Simulation summary

Within SCAN, Sc2SSe2 (space group Immm) (at 3 GPa) is found to have a cell volume per atom of 22.0 Å³ per atom.

Within Tersoff (force field), Ge3Si2 (space group R-3m) (+3% biaxial strain in the (0001) plane) is found to have a cell volume per atom of 22.6 Å³ per atom.

Within PET-OMAD-S (machine-learned potential), TaPdSi (space group Pnma) is found to have a cell volume per atom of 14.7 Å³ per atom.

GeSiC₂ (space group P-4m2) (+3% (001) biaxial strain) was studied in GFN1-xTB (tight binding), where its cell volume per atom equals 12.2 Å³ per atom.

Within GGA-PBEsol, Ba₃SrBi₂In₂S₁₀ (space group Cm) is found to have a cell volume per atom of 25.9 Å³ per atom.

Within MACE-MPA-0 (machine-learned potential), Hf₄SnC₂As (space group P-6m2) is found to have a cell volume per atom of 16.6 Å³ per atom.

CsIO₃ (space group R3m) was studied in PET-OMat-S (machine-learned potential), where its cell volume per atom equals 21.9 Å³ per atom. Experimentally, it has a volume of 20.37 Å³/atom (296 K, diffraction).

Within rVV10, Ti₂Sn₃S₄Se₆ (space group P3m1) is found to have a cell volume per atom of 24.1 Å³ per atom.

Within HSE06 hybrid DFT, NaH₂N (space group Cm) is found to have a cell volume per atom of 9.9 Å³ per atom. When NaH2N (Fddd) is measured, the volume is 11.79 Å³/atom (diffraction).

NaGaSe₂ (space group I-42d) was studied in SCAN, where its cell volume per atom equals 26.3 Å³ per atom.

NaCaCdBi (space group F-43m) was studied in DFT-LDA, where its cell volume per atom equals 25.8 Å³ per atom.

LaNiGa5 (space group P4/mmm) was studied in GGA-PBEsol, where its cell volume per atom equals 18.2 Å³ per atom.

NbZrC (space group P3m1) was studied in DFT-LDA, where its cell volume per atom equals 14.8 Å³ per atom.

Within GGA-PBEsol, Sn₃Ge₃S₃TeSe₂ (space group Cm) is found to have a cell volume per atom of 23.6 Å³ per atom.

Within SevenNet-0+D3(BJ) (machine-learned potential), Ba2CdTeO6 (space group R-3) is found to have a cell volume per atom of 14.9 Å³ per atom.

Within PET-OMAD-S (machine-learned potential), Cd₂SnSiAs₄ (space group I-4) is found to have a cell volume per atom of 25.8 Å³ per atom.

CuPt (space group Pmma) was studied in EAM (force field), where its cell volume per atom equals 12.7 Å³ per atom.

TiCd₂Sn (space group P4/mmm) was studied in r²SCAN-L, where its cell volume per atom equals 20.3 Å³ per atom.

CoRhFeGa (space group Pmmm) was studied in r2SCAN meta-GGA, where its cell volume per atom equals 12.7 Å³ per atom.

Ta5Pt (space group C2/m) (+1.5% biaxial strain in the (100) plane) was studied in r²SCAN+D3(BJ), where its cell volume per atom equals 17.5 Å³ per atom.

Al₆N₂P₃As (space group P3m1) was studied in PET-MAD-S 1.6 (machine-learned potential), where its cell volume per atom equals 17.2 Å³ per atom.

CsAgBr2 (space group R-3m) was studied in PBEsol+D3(BJ), where its cell volume per atom equals 30.3 Å³ per atom. Experimentally, CsAgBr2 (Cmcm) has a volume of 33.86 Å³/atom (diffraction).

Within r2SCAN meta-GGA, ScBi₃S₆ (space group R-3) is found to have a cell volume per atom of 26.5 Å³ per atom.

Within HSE06+D3(BJ), WV2S5Te (space group Cm) is found to have a cell volume per atom of 17.7 Å³ per atom.